First-principles data

ScIn2S4 [Imma] by SG4 => formation energy from the elements -0.94 eV atom⁻¹
GaLi$_3$ [Fm$\bar{3}$m, #225] by rMS-RPBEl => N(E) within ~0.2 eV of E$_F$ 0.397 states/eV per atom, Fermi-surface average of v$_F$ 8.218 10⁵ m/s
TaNbMoP3 [R3, #146] by HSE06 => N(E) within ~0.2 eV of E$_F$ 0.357 states/eV per atom
Si$_4$TaTi$_2$Zr [Pm, #6] by r2SCAN => mean distance between the tantalum site and the 7 closest atoms 2.646 Å
ordered Cd$_{0.5}$Zn$_{0.5}$Se [I$\bar{4}$2d, #122] by WC => theoretical VBM–CBM gap 0.72 eV [measured: Cd0.5Zn0.5Se (alloy, F-43m): band gap = 2.1 eV (experimental value quoted from Adachi's 2009 compilation)]
Au [Fm$\bar{3}$m, #225], +1.5% uniaxial strain along [111], other dimensions held by r2SCAN => ρ$_{ph}$(300 K) in the ab plane 3.170 uOhm cm, c-axis electron-phonon resistivity at 300 K 3.339 uOhm cm, λ 0.232, electronic mean free path at T = 300 K 27.63 nm [measured: unstrained Au (Fm-3m): resistivity = 2.2 μΩ cm (bulk value), electron–phonon coupling constant = 0.13 (femtosecond pump-probe reflectivity); unstrained Au (fcc, Fm-3m): resistivity = 2.2 μΩ cm (300 K)]
AlNbO$_4$ [I4$_1$md, #109] by r2SCAN => average volume per atom 10.3 Å^3/atom
Al$_3$Hf$_2$Ni [R$\bar{3}$m, #166] by HSE06 => formation energy from the elements -0.56 eV atom⁻¹
As$_2$BaO$_8$Pt [C2/m, #12] by SevenNet-l3i5+D3(BJ) (machine-learned potential) => G$_{VRH}$ 31.24 GPa, isotropic Young's modulus in the Voigt–Reuss–Hill (VRH) scheme 79.63 GPa, Poisson's ratio (Voigt–Reuss–Hill average) 0.274, longitudinal sound speed in the polycrystalline material 4.183 km/s, isotropic aggregate V$_S$ 2.333 km/s, Debye temperature Θ$_D$ from the average sound velocity 315.6 K
AgAl$_2$CuS$_2$Te$_2$ [C2, #5] by r2SCAN => volumetric mass density 4.696 g/cc, avg. NN distance r$_{NN}$ 2.416 Å, a-axis lattice constant 8.195 Å, b-axis lattice constant 11.23 Å, cell length c 5.775 Å, lattice parameter β (conventional cell) 133.6 degrees
Cd$_2$Pb$_2$Se$_5$Zn [R3m, #160], on the lattice of Cd2Hg2ZnSe5 by HSE06 => theoretical E$_g$ (direct) 1.765 eV
MgPb$_3$Sn$_2$Te$_6$ [C2/m, #12], at 8 GPa by HSE06 => a-axis lattice constant 18.81 Å, b-axis lattice constant 4.301 Å, cell length c 8.637 Å, volumetric mass density 8.076 g/cc, avg. NN distance r$_{NN}$ 2.983 Å, minimum distance from Mg to its nearest neighbors 2.877 Å